We ran r2SCAN on Ba10Ge7O3 (#187) and found that its mean atomic volume is 30.8 Å^3/atom.

When ReCsCl6 (#15) is calculated with r2SCAN+rVV10, the mean atomic volume is 27.0 Å^3/atom.

When Ag2MgCl5 (C2/m) is calculated with r2SCAN+rVV10, the mean atomic volume is 23.2 Å^3/atom.

When CoSn-type PbRh is calculated with r2SCAN, the mean atomic volume is 20.9 Å^3/atom. In the lab, it shows a volume of 20.61 Å³/atom (diffraction).